DFT results

nine-layer rhombohedral barium ruthenium trioxide; vdW-DF-cx (remark: without LO-TO splitting); ω_max(Γ) 670 1/cm; vs lab value: highest zone-centre phonon 625 cm⁻¹ (9-layer polytype, single crystal, 300 K, Raman scattering)
ferroelectric sodium nitrite; revTPSS (remark: without LO-TO splitting); ω_max(Γ) 1320 1/cm; vs lab value: highest zone-centre phonon 1320 cm⁻¹ (ferroelectric, 298 K, A1 internal mode nu1, only TO modes listed)
potassium fluoride in Fm-3m; hybrid DFT (HSE06) (remark: without LO-TO splitting); ω_max(Γ) 175 1/cm; vs lab value: highest zone-centre phonon 185.8 cm⁻¹
Y-123 (yttrium barium cuprate); r2SCAN+U, harmonic (remark: without LO-TO splitting); ω_max(Γ) 585 1/cm
bismuth tellurium iodide in P3m1; PET-OMAD, harmonic, on a structure that the potential relaxed and DFT didn't (remark: without LO-TO splitting); ω_max(Γ) 147 1/cm; vs lab value: highest zone-centre phonon 150 cm⁻¹ (trigonal layered ambient-pressure phase, single crystal, polarised Raman spectroscopy)
monoclinic zinc tungsten oxide; r2SCANh (remark: without LO-TO splitting); ω_max(Γ) 922 1/cm; vs lab value: highest zone-centre phonon 906.9 cm⁻¹ (wolframite, highest Raman-active mode (Ag); infrared modes not listed, Raman spectroscopy)
scheelite-type CaMoO4 in I41/a; revPBE (remark: without LO-TO splitting); ω_max(Γ) 857 1/cm; vs lab value: highest zone-centre phonon 879 cm⁻¹ (spontaneous Raman)
sulvanite Cu3VS4 in P-43m; r2SCAN+D3 (remark: without LO-TO splitting); ω_max(Γ) 453 1/cm
α-caesium chloride in Pm-3m; PET-OMAD, harmonic, on a structure that the potential relaxed and DFT didn't (remark: without LO-TO splitting); ω_max(Γ) 91 1/cm; vs lab value: CsCl (Pm-3m): highest zone-centre phonon 101 cm⁻¹ (film, far-infrared transmission)
fluorite calcium difluoride; BEEF-vdW (remark: without LO-TO splitting); ω_max(Γ) 298 1/cm; vs lab value: highest zone-centre phonon 323 cm⁻¹ (fluorite, single crystal, 300 K, Raman spectroscopy)
rocksalt rubidium chloride; vdW-DF-cx (remark: without LO-TO splitting); ω_max(Γ) 115 1/cm; vs lab value: RbCl (Fm-3m): highest zone-centre phonon 118 cm⁻¹ (film, far-infrared transmission)
potassium triniobate in Cmcm; vdW-DF-cx (remark: without LO-TO splitting); ω_max(Γ) 971 1/cm